First-principles data

[r2SCAN] BaTl2S2Se2 (space group Cccm): volume = 31 Å³ per atom
[vdW-DF] Ag2CaS2 (space group I4_1/amd, No. 141): volume = 23 Å³ per atom
[PET-OMAD-S (machine-learned potential)] CdSnTe4Zn2 (space group I-4, No. 82): volume = 33 Å³ per atom
[r2SCAN] BrClO2Sr2Zn (space group I4mm, No. 107): volume = 19 Å³ per atom
[r2SCAN] TlCu2InCl6 (space group R-3): volume = 28 Å³ per atom
[r2SCAN+D3(BJ)-ATM] Cu5Ga (space group Cmmm, No. 65): volume = 12 Å³ per atom
[SevenNet-0+D3(BJ) (machine-learned potential)] CaO6SeSn (space group P312, No. 149): volume = 13 Å³ per atom
[r2SCAN+D3(BJ)] CdHg2Se5Zn2 (space group R3m, No. 160): volume = 26 Å³ per atom
[HSE06] chalcopyrite GeMgP2, at 1.5 gigapascals: volume = 22 Å³ per atom
[r2SCAN] Ba2IrZnO6 (space group Fm-3m), +2% biaxial strain in the (001) plane (remark: not the ground state): volume = 14 Å³ per atom
[PET-OMat-S (machine-learned potential)] Sr2AlNbO6 (space group Fm-3m), +1.6% uniaxial strain along [110]: volume = 12 Å³ per atom
[PET-OMAD-S (machine-learned potential)] Al7Nb (space group P2/m, No. 10): volume = 16 Å³ per atom
[r2SCAN] HfN3Nb2 (space group P-6m2, No. 187): volume = 11 Å³ per atom
[r2SCAN] Cu2LiSi (space group Fm-3m, No. 225), at 10 gigapascals: volume = 11 Å³ per atom [experiment: Cu2LiSi (Fm-3m) at ambient pressure: volume 12.04 Å³/atom (diffraction)]
[r2SCAN] Ti3WZn2 (space group P4/mmm, No. 123): volume = 16 Å³ per atom
[HSE06] Ag2InTi (space group P2/m, No. 10): volume = 19 Å³ per atom
[PBEsol] Al2NP (space group Pmn2_1, No. 31): volume = 15 Å³ per atom
[vdW-DF-C09] RhY2 (space group Fm-3m, No. 225): volume = 25 Å³ per atom
[PBEsol] CGeSi2 (space group Pmm2, No. 25), uniaxial strain ∥ [010]: -2.25%: volume = 15 Å³ per atom
[r2SCAN+D3(BJ)] ordered Al0.5Ga0.5Sb (space group R3m, No. 160), superlattice with a 1 + 1 repeat: volume = 29 Å³ per atom
[PBEsol] hexagonal Si2W (space group P6_222, No. 180), uniaxial strain ∥ [11-20]: -0.8%: volume = 13 Å³ per atom [experiment: unstrained Si2W (I4/mmm): volume 13.48 Å³/atom (diffraction)]
[PBEsol] chalcopyrite-type P2SiZn: volume = 19 Å³ per atom
[rVV10] Ca3Tl3Se2SCl3 (space group Cm): volume = 29 Å³ per atom
[AM05] Mg2Cd4TeSSe4 (space group C2/m), -2.25% biaxial strain in the (001) plane: volume = 22 Å³ per atom